At the rSCAN level, a neutral Ni vacancy in Ni3RuSi8 (space group Pm-3m) (24-atom cell) shows a mean density of states in a window of roughly ±0.4 eV centred on EF of 0.233 states/eV per atom. At the HSEsol level, the (100) surface of InGa2As3 (space group Imm2) (4.1 Å film) shows a CBM depth below vacuum of 3.5 eV. In experiments on PbTiO3 (P4mm), the volume is 12.68 Å³/atom (298 K, diffraction). According to PET-OMat-S (machine-learned potential), tetragonal perovskite lead titanate has an average volume per atom of 14 Å³ per atom. According to HSE06@PBE, the LiSbSe₂(010) surface (space group Cm) (8.4 Å film) has a calculated E_gap of 0.4 eV.